Simulation summary

tetragonal AlKF₄ [P4/mbm] was studied in PET-OMat-S+D3(BJ) (machine-learned potential), where its volume equals 13.4 Å³/atom. In experiments on AlKF4 (P4/mbm), the volume is 13.05 Å³/atom (diffraction).
monoclinic Pt₂TaSe₃Te₃ [Cm] (external pressure of 8 GPa) was studied in r2SCAN+D3(BJ), where its volume equals 21.5 Å³/atom.
Within rev-vdW-DF2, hexagonal WSSe [P6̄m2] (P6̄m2 ordered phase, 7% dissimilar pairs) is found to have a volume of 19.2 Å³/atom.
Within PET-OMAD-S+D3(BJ) (machine-learned potential), tetragonal YOBr [P4/nmm] (remark: doubtful: it relaxed to a cell whose proportions differ from the given one's by over 8%) is found to have a volume of 18.4 Å³/atom.
Within DFT-PBEsol, rhombohedral Cu₃WTi₃ [R3m] is found to have a volume of 14.3 Å³/atom.
Within DFT-PBEsol, tetragonal Mg₂Pb₂SeTe₃ [P4̄m2] is found to have a volume of 36.9 Å³/atom.
trigonal WNbCr₂N₄ [P3m1] was studied in DFT-r2SCAN, where its volume equals 11.2 Å³/atom.
Within DFT-r2SCAN, monoclinic Hf₃Si₃N₈ [C2] (under biaxial strain of +1% in the (001) plane) is found to have a volume of 11.7 Å³/atom.
C15b Laves phase Ni₄MgCa was studied in r2SCAN-L, where its volume equals 14.1 Å³/atom.
Within PET-OMat-S (machine-learned potential), monoclinic Sn₂Zn₃Se₂Te₃ [C2/m] is found to have a volume of 26.3 Å³/atom.
Al2PSb [I-42d] (-2.4% uniaxial strain along [100]) was studied in DFT-PBEsol, where its volume equals 24.2 Å³/atom.
hexagonal ZnCsP [P6̄m2] was studied in PET-MAD-S 1.6 (machine-learned potential), where its volume equals 28.0 Å³/atom.
Within DFT-PBEsol, monoclinic ZrNaPO₅ [C2/c] is found to have a volume of 12.8 Å³/atom.
trigonal Pt₂Co₃ [P3̄m1] (under biaxial strain of +0.75% in the (0001) plane) was studied in EAM (force field), where its volume equals 13.0 Å³/atom.
Within DFT-PBEsol, rhombohedral NiRh₃ [R3̄m] is found to have a volume of 12.8 Å³/atom.
Within DFT-r2SCAN, orthorhombic Cu₅FeZr₆ [Immm] is found to have a volume of 17.0 Å³/atom.
orthorhombic Hg₄CdSeTe₄ [Imm2] was studied in HISS+SOC, where its volume equals 33.1 Å³/atom.
Within MACE-MPA-0 (machine-learned potential), rhombohedral HfTi₂CrN₄ [R3m] (external pressure of 2 GPa) is found to have a volume of 9.8 Å³/atom.
Within DFT-PBEsol, orthorhombic Cd₃ZnSeTe₃ [Amm2] is found to have a volume of 31.1 Å³/atom.
Within SG4, Mo5Ga2C3 [R-3m] is found to have a volume of 12.5 Å³/atom.
Within DFT-r2SCAN, monoclinic Si₅C [P2/m] (under biaxial strain of -0.75% in the (001) plane) is found to have a volume of 16.3 Å³/atom.
Within PET-OMAD-S (machine-learned potential), tetragonal Ga₂CuTe₄ [P4̄2m] is found to have a volume of 28.3 Å³/atom.
Within DFT-PBEsol, rhombohedral NiCoW₂Nb₄ [R3̄m] is found to have a volume of 15.4 Å³/atom.
Within DFT (LDA), orthorhombic HgMgPb₂S₄ [Pmm2] is found to have a volume of 21.8 Å³/atom.
low-temperature monoclinic BiBaO₃ [P2₁/c] was studied in DFT-PBEsol, where its volume equals 16.4 Å³/atom. In the lab, it shows a volume of 16.36 Å³/atom (diffraction).
BiSbTe2O7 [C2/c] was studied in DFT-r2SCAN, where its volume equals 16.5 Å³/atom.
Within PET-OMat-S (machine-learned potential), monoclinic Ru₂Mo [C2/m] (under uniaxial strain of +2% in the [100] direction) is found to have a volume of 14.6 Å³/atom.
BaPd2As2 [C2/m] (at 3 GPa) was studied in PET-OMat-S (machine-learned potential), where its volume equals 20.9 Å³/atom.
Within DFT-r2SCAN, orthorhombic Bi₄AuPd₅ [Immm] (external pressure of 2 GPa) is found to have a volume of 20.9 Å³/atom.
monoclinic W₃TaC₂N₂ [Cm] (under uniaxial strain of +1.6% in the [001] direction) was studied in PET-MAD-S 1.6 (machine-learned potential), where its volume equals 10.6 Å³/atom.
cubic BiLa₆Se₈ [Fm3̄m] was studied in PET-OMat-S (machine-learned potential), where its volume equals 30.0 Å³/atom.
Within DFT-r2SCAN, hexagonal Ga₂Se₃ [P6₁] (under biaxial strain of +1% in the (101̄0) plane) is found to have a volume of 25.7 Å³/atom. Experiment gives unstrained Ga2Se3 (Cc) a volume of 24.56 Å³/atom (diffraction).